Calculated properties

Crystal, System, measured, Theory, Remark, Result
SrTiO3 with the perovskite structure, "(110) film at +3% biaxial strain, space group Cc, pseudocubic axes a ≤ b", -, DFT-PBEsol, not checked against measurements, unit cell parameter a 3.921 Å; lattice parameter b 3.921 Å; c lattice parameter 4.010 Å; V/Z 61.57 Å3; average bond angle at the anions bridging octahedra 168.2 deg; greatest deviation of any interaxial angle from 90° 2.6 deg
polar orthorhombic (Pca21) HfO2, (101) film at -3% biaxial strain, -, r²SCAN+rVV10, not checked against measurements, a lattice parameter 5.231 Å; lattice constant b 4.868 Å; c-axis lattice constant 5.034 Å
AlN in the B4 (wurtzite) structure, (0001) film at -3% biaxial strain, -, r²SCAN+rVV10, not checked against measurements, a lattice parameter 3.011 Å; c-axis lattice constant 5.050 Å
polar orthorhombic (Pca21) ZrO2, (111) film at 0% biaxial strain, -, DFT (LDA), not checked against measurements, a lattice parameter 5.214 Å; lattice constant b 5.016 Å; c-axis lattice constant 5.030 Å
perovskite (SrTiO3)_4 containing 1 Sr-site La and 1 Ti-site Al, "lowest arrangement found, (001) film at +1% biaxial strain, space group P1, pseudocubic axes a ≤ b", -, DFT (LDA), not checked against measurements; for one orientation of the dopants, unit cell parameter a 3.864 Å; lattice parameter b 3.864 Å; c lattice parameter 3.808 Å; V/Z 56.85 Å3; average bond angle at the anions bridging octahedra 168.9 deg; greatest deviation of any interaxial angle from 90° 0.2 deg
zinc blende GaN with Ca on 4.17% of the cation sites and Ti on 4.17% of the cation sites, "stress-free, one quasi-random Ga44Ca2Ti2N48 cell", -, DFT-r2SCAN, not checked against measurements, a lattice parameter 4.534 Å
BaZrO3 with the perovskite structure, "stress-free, space group I4/mcm, pseudocubic axes a ≤ b ≤ c", -, DFT-PBEsol, its symmetry isn't settled, unit cell parameter a 4.171 Å; lattice parameter b 4.172 Å; c lattice parameter 4.191 Å; V/Z 72.93 Å3
"lutetium-doped HfO2 in the polar Pca2_1 phase, Lu on 12.5% of cation sites with compensating V_O on 3.12% of O sites", "stress-free, one quasi-random Hf28Lu4O62 cell", -, DFT-HSE06, not checked against measurements, a lattice parameter 5.247 Å; lattice constant b 5.064 Å; c-axis lattice constant 5.112 Å
Ba2HfO4 in the Ruddlesden-Popper structure, "(001) film at -2% biaxial strain, space group I4/mmm, the ideal Ruddlesden-Popper cell's axes a ≤ b", -, DFT (LDA), not checked against measurements, unit cell parameter a 4.033 Å; lattice parameter b 4.033 Å; c lattice parameter 13.405 Å; V/Z 109.00 Å3; average bond angle at the anions bridging octahedra 180.0 deg
cation-deficient wurtzite AlN with 2.08% of cation sites vacant to compensate Hf on 6.25% of cation sites, "(0001) film at 0% biaxial strain, one quasi-random Al44Hf3N48 cell", -, DFT-r2SCAN, not checked against measurements, a lattice parameter 3.142 Å; c-axis lattice constant 5.003 Å
polar orthorhombic (Pca21) HfO2 with Te on 3.12% of the cation sites, "stress-free, one quasi-random Hf31TeO64 cell", -, DFT (LDA), not checked against measurements, a lattice parameter 5.193 Å; lattice constant b 4.986 Å; c-axis lattice constant 5.003 Å
polar orthorhombic (Pca21) HfO2 with Y on 6.25% of the cation sites and compensating vacancies on 1.56% of the O sites, "(111) film at -2% biaxial strain, one quasi-random Hf30Y2O63 cell", -, DFT-PBEsol, not checked against measurements, a lattice parameter 5.191 Å; lattice constant b 4.999 Å; c-axis lattice constant 5.050 Å
lanthanum-doped TiO2 anatase (2 La in place of titanium and 1 vacant oxygen site in 24 formula units), "lowest arrangement found, stress-free, space group Pmm2, the ideal anatase cell's axes a ≤ b", -, DFT (LDA), not checked against measurements; the anatase cell is partly reconstructed, unit cell parameter a 3.715 Å; lattice parameter b 3.765 Å; c lattice parameter 9.702 Å; V/Z 33.93 Å3
Sm-type metallic lithium, -, "a = 3.101, c = 22.765 Å (20 K, diffraction)", DFT-PBEsol, -, unit-cell parameter a 3.0566 Å; c lattice constant 22.4787 Å
"AlN with 16.7% cation-site Yb doping in the layered-hexagonal (h-BN-type) phase, layers held planar", "stress-free, one quasi-random Al40Yb8N48 cell", -, DFT-PBEsol, not checked against measurements, a lattice parameter 3.398 Å; c-axis lattice constant 4.321 Å
w-Al0.75Sc0.25N:Y with Y at 8.33% of cation sites, "(0001) film at -2% biaxial strain, one quasi-random Al32Sc12Y4N48 cell", -, DFT (LDA), not checked against measurements, a lattice parameter 3.200 Å; c-axis lattice constant 5.084 Å